First-principles data

At the LDA level, a thin (100)-oriented layer of YScGa (about 8 Å thick, orientation given in the ordered crystal's axes, with aluminum in place of the outermost gallium) shows a density of states within about 0.2 eV of the Fermi level of 1.480 states/eV per atom.
At the PBEsol level, a Ru₂CoNi₂Al₅(110) slab in P4/mmm (film thickness 6.2 Å) shows a work function of 4.91 eV.
At the HSE06 level, indium-site silver in B1 indium monophosphide (site fraction 1/16) shows a substitution energy of 1.10 eV.
According to N12-SX, a neutral scandium vacancy (site 2 of 4) in YScN₂ in Pmm2 (32-atom simulation cell) (remark: doubtful: the moment doesn't fit the electron count, so bands are partly filled on this k-mesh) has a calculated widest gap near the Fermi level of 0.510 eV, a calculated gap between filled and empty levels of 0.000 eV, a net spin moment of the cell of 1.75 μB and a largest spin moment on one atom of 0.418 μB.
According to r²SCAN, ordered Ba₁.₅Ca₀.₅AuO₂Cl in Pm has an elastic Debye temperature of 190.2 K.
According to r²SCAN, Nb2In in P21/m (remark: doubtful: the average over energy may be far from the value at the Fermi level itself, and can even change the other way) has a density of states within about 0.4 eV of the Fermi level of 0.660 states/eV per atom.
According to HSE06, Sr substituting for Rb in Rb2AcOsO6 in Fm-3m (1 in 8) (remark: doubtful: it includes the strain energy of another functional's geometry) has a substitution energy of -2.25 eV.
At the N12 level, LiTlHgTe2 in C2/m shows a hole mass (harmonic mean over directions) of 0.500 m_e.
At the SevenNet-l3i5 (machine-learned potential) level, Ca₅Ir₃S₉O₃ in P6̄2m shows a highest zone-centre vibration of the computed cell of 432.4 cm⁻¹.
At the GAM level, a neutral rhodium antisite on the cobalt site (next to 11 Co and 1 Rh) in RhCo₈ in I4/mmm (27-atom simulation cell) (remark: doubtful) shows a net spin moment of the cell of 44.49 μB.
As measured, YPd3 (Pm-3m) has a formation enthalpy of -316 kJ/mol (direct synthesis calorimetry). At the r2SCAN+SOC level, L12 YPd₃ shows an energy of formation of -0.89 eV per atom.
At the mBEEF level, zirconium-site sodium (17-fold site) in Zr₅CSb₃ in P6₃/mcm (site fraction 1/20) shows a density of states within about 0.4 eV of the Fermi level of 0.471 states/eV per atom.
At the HSE06 level, cobalt-site nickel (3-fold site) in Mn₂Co₂₁B₆ in Fm3̄m (site fraction 1/21) (remark: doubtful: it includes the strain energy of another functional's geometry) shows a substitution energy of -0.99 eV.
According to LDA, Sc₄AsP₂Se in P4/mmm has an energy of formation of -1.63 eV per atom.
At the PET-OMAD-S (machine-learned potential) level, a CuBiSF₂(110) slab in Cmcm (film thickness 14.7 Å) shows a surface energy of 0.31 J/m².
According to r²SCAN, LiBa₄Bi₃O₁₂ in Im3̄m has a mean electron mass of 0.31 electron masses.
According to r²SCAN, a neutral gallium vacancy (site 3 of 3) in Ga₃Al₂N₂As₃ in Cm (40-atom simulation cell) (remark: doubtful: the result may have an error that comes from the set-up or the analysis) has a mean outward shift of the defect site's first shell of neighbours of 0.420 Å.
According to PBEsol, the (100) surface of BaIr2GaSn in P4/nmm (8.9 Å film) has a work function of 3.56 eV.
According to PET-OMat-S (machine-learned potential), zinc-site aluminum in Cu₄Zn₃ in R3̄ (site fraction 1/12) has a substitution energy of -0.41 eV.
At the SOGGA level, Pt2AgSe3 in P-3m1 shows a shear modulus (Hill average) of 24.11 GPa, a Young's modulus (Hill average) of 65.17 GPa, an elastic constant C11 of 122.0 GPa, an elastic constant C12 of 55.05 GPa, an elastic constant C13 of 58.14 GPa and an elastic constant C33 of 83.08 GPa.
According to LAK, a neutral hafnium vacancy in Ca₃Hf₂ZrAs₆ in C2/m (vs. pure elements, 36 atoms/cell) (remark: doubtful: it includes the strain energy of another functional's geometry) has a defect formation energy of 5.84 eV.
According to HSE06+D3, InClBr₂ in C2 has a calculated band gap of 4.01 eV.
At the r2SCAN+SOC level, a Ca₂BiAs(110) slab in P4/mmm (film thickness 5.0 Å) (remark: doubtful) shows a density of states within about 0.2 eV of the Fermi level of 0.309 states/eV per atom.
According to rev-vdW-DF2, a neutral Y-on-La antisite in La2YPt4Ga3 in C222 (30-atom cell, from the pure elements) (remark: doubtful: it includes the strain energy of another functional's geometry) has a defect formation energy of 0.00 eV.